Calculated properties

- MgZnO2 (C2/m), under 10 GPa: SevenNet-0 (machine-learned potential) V/N 9.4 Å^3/atom
- BaSnGe3O9 (P-6c2): PBEsol V/N 15.3 Å^3/atom; vs experiment: volume = 15.04 Å³/atom (diffraction)
- NiMoP2 (P63/mmc): PBE V/N 13.6 Å^3/atom
- fluorite TiO2, under 6 GPa: SevenNet-0+D3(BJ) (machine-learned potential) V/N 9.0 Å^3/atom; vs experiment: TiO2 (P42/mnm) at ambient pressure: volume = 10.38 Å³/atom (diffraction)
- NaMn2InTe4 (I-42m): MACE-MPA-0 (machine-learned potential) V/N 35.7 Å^3/atom
- BaBiO3 (Pm-3m): MACE-MPA-0 (machine-learned potential) V/N 17.3 Å^3/atom; vs experiment: BaBiO3 (C2/m): volume = 16.51 Å³/atom (diffraction)
- HfSnO4 (I-4): PBE V/N 29.7 Å^3/atom
- LuF3 (P-3m1): r2SCAN V/N 13.9 Å^3/atom